{"compound": "CoAuAgIn", "space_group": "I-4m2", "system": "at p = 6 GPa", "method": "DFT-LDA", "volume [Å3/atom]": 15.0}
{"compound": "In₃Ga₃PSb₅", "space_group": "Pm", "system": "+0.8% uniaxial deformation along [001]", "method": "PET-MAD-S 1.6 (machine-learned potential)", "volume [Å3/atom]": 30.4}
{"compound": "HfZrNi₂Si₄", "space_group": "P4mm", "system": "at p = 6 GPa", "method": "MACE-MPA-0 (machine-learned potential)", "volume [Å3/atom]": 14.5}
{"compound": "Pt4Ag3Sn", "space_group": "I4/mmm", "method": "SG4", "volume [Å3/atom]": 16.0}
{"compound": "kesterite-type Cu₂ZnSnSe₄", "system": "-3% uniaxial deformation along [100]", "method": "DFT (PBEsol)", "volume [Å3/atom]": 22.6, "lab value": "unstrained Cu2ZnSnSe4 (I-42m): volume = 22.93 Å³/atom (diffraction)"}
{"compound": "Cu₄ZnCdSn₂S₈", "space_group": "C2", "system": "+2% equibiaxial strain in (001)", "method": "r2SCAN meta-GGA", "volume [Å3/atom]": 21.0}
{"compound": "ordered NbW₀.₂₅Mo₀.₇₅", "space_group": "P4/mmm", "method": "r2SCAN meta-GGA", "volume [Å3/atom]": 16.7}
{"compound": "CuNb₂Sb₃", "space_group": "P-4m2", "method": "HSE12", "volume [Å3/atom]": 19.5}
{"compound": "In₃GaP₂Sb₂", "space_group": "Amm2", "method": "DFT (PBEsol)", "volume [Å3/atom]": 28.4}
{"compound": "Ag6Cu3AlIn2", "space_group": "C2/m", "method": "DFT (PBEsol)", "volume [Å3/atom]": 15.9}
{"compound": "Y₈P₄TeSe₃", "space_group": "Imm2", "system": "at p = 1 GPa", "method": "DFT (PBEsol)", "volume [Å3/atom]": 23.1}
{"compound": "BaSrTl₄S₄", "space_group": "P2/m", "method": "DFT-LDA", "volume [Å3/atom]": 28.2}